optB88-vdW run on Li2PtGa (F-43m) finished: cell volume per atom = 14.1 Å3/atom [measured: volume = 13.97 Å³/atom (diffraction)]
PBEsol run on ScInAl2N4 (P4mm) finished: density ρ = 5.447 g/cm^3, nearest-neighbor distance averaged over all atoms = 2.016 Å, a-axis length = 3.095 Å, c-axis length = 8.584 Å, average distance from the In site to its 6 nearest neighbors = 2.234 Å